Calculated properties

* Cr3Bi2 in R-3m, rhombohedral: r2SCAN+rVV10 volume per atom 18.1 Å³ per atom
* TaMoSi2P2 in P4mm, tetragonal: r²SCAN volume per atom 14.7 Å³ per atom
* LaMnNbO6 in P312, trigonal: PET-OMat-S (machine-learned potential) volume per atom 13.6 Å³ per atom
* In3Ga2AlAs6 in P3m1: PET-MAD-S 1.6 (machine-learned potential) volume per atom 25.6 Å³ per atom
* FeCu4S4 in I-42m, tetragonal: HSE volume per atom 17.2 Å³ per atom
* Rb4H2ClBr in P2/m, monoclinic, at a pressure of 6 GPa: r²SCAN volume per atom 25.3 Å³ per atom
* Hg4SSeTe2 in Amm2: r²SCAN volume per atom 31.5 Å³ per atom
* TiV2CN2 in P3m1, trigonal: r2SCAN+rVV10 volume per atom 9.1 Å³ per atom
* CsGaH4 in F-43m, cubic: HISS volume per atom 20.4 Å³ per atom
* Y3AsBi2 in P-3m1, trigonal: HSE volume per atom 28.9 Å³ per atom
* BeCdSeTe in Pmm2, orthorhombic, uniaxial [001] strain of +1.5%: PET-OMAD-S (machine-learned potential) volume per atom 24.8 Å³ per atom
* CuGaSn in F-43m, cubic: vdW-DF3-opt1 volume per atom 19.0 Å³ per atom
* RbCsSc2Te4 in P-6m2, hexagonal: GGA-PBEsol volume per atom 33.6 Å³ per atom
* BaInN in P4/nmm, tetragonal: rev-vdW-DF2 volume per atom 24.6 Å³ per atom
* WCu5 in P-62m: HSE volume per atom 12.5 Å³ per atom
* Ti3Co2Cu in P4/mmm, tetragonal, ε_biax = +3% in the (001) plane: r²SCAN (remark: doubtful) volume per atom 14.1 Å³ per atom
* cubic GeTe: SG4 volume per atom 25.3 Å³ per atom [measured: volume = 27.27 Å³/atom (diffraction)]
* CdInNO in Pmc2_1, orthorhombic: GGA-PBEsol volume per atom 16.0 Å³ per atom
* Ca3Mn2O5 in Immm, orthorhombic: r2SCAN+rVV10 volume per atom 12.2 Å³ per atom
* MoIr5 in Cmmm, orthorhombic, at a pressure of 4 GPa: GGA-PBEsol volume per atom 14.0 Å³ per atom
* wurtzite SiGe in P63mc, at 1.5 GPa: r²SCAN volume per atom 20.9 Å³ per atom
* Zr4AuCu in Cmmm, orthorhombic: r²SCAN volume per atom 20.3 Å³ per atom
* Ruddlesden–Popper Sr3Ti2O7 in I4/mmm: MACE-MPA-0 (machine-learned potential) volume per atom 13.3 Å³ per atom [measured: volume = 12.92 Å³/atom (diffraction)]
* CaGa2Al2 in P4/nmm, tetragonal: r²SCAN volume per atom 20.1 Å³ per atom [measured: CaGa2Al2 (I4/mmm): volume = 20.16 Å³/atom (diffraction)]